cubic HgTe(110) in F-43m, no. 216, 7.1 Å thick film | HSEsol | CBM depth below vacuum 4.2 eV [measured: HgTe (F-43m): electron affinity = 5.5 eV]
cadmium zinc telluride (CdZnTe2) in R3m, no. 160, (11-20) slab, 4.5 Å thick film | PBE | CBM depth below vacuum 3.3 eV
β-InSe in P63/mmc, sheet, 2 layers | LDA | CBM depth below vacuum 4.7 eV [measured: InSe (layered, R3m): electron affinity = 4.45 eV (few layers)]
CdI2-type SnSe2, nanosheet, 2 layers thick | LDA | CBM depth below vacuum 5.4 eV [measured: SnSe2 (P-3m1): electron affinity = 5.18 eV (n-type)]
TiSn3S7Se, nanosheet | HSE03 | CBM depth below vacuum 5.8 eV
Ge2CO2 in I-4m2, no. 119, nanosheet, 2 layers thick | r2SCAN+D3(BJ) | CBM depth below vacuum 5.6 eV
ZrSSe, nanosheet | PBE | CBM depth below vacuum 5.1 eV
KO3Br(11-20) in R3m, no. 160, 11.8 Å thick film | PBEsol | CBM depth below vacuum 2.5 eV
θ-Al2O3(100) in C2/m, no. 12, 5.8 Å thick film | HSE06@PBE | CBM depth below vacuum 2.4 eV [measured: Al2O3 (phase not stated): electron affinity = 1.92 eV]
AuTlI4 in P21/c, sheet, 1 layer | rev-vdW-DF2 | CBM depth below vacuum 5.4 eV
AlGaSeS, nanosheet | PBE+D3 (remark: doubtful) | CBM depth below vacuum 3.6 eV
indium gallium nitride (InGaN2) in Pmn21, no. 31, (100) slab, 8.5 Å thick film | HSE06@PBE | CBM depth below vacuum 4.6 eV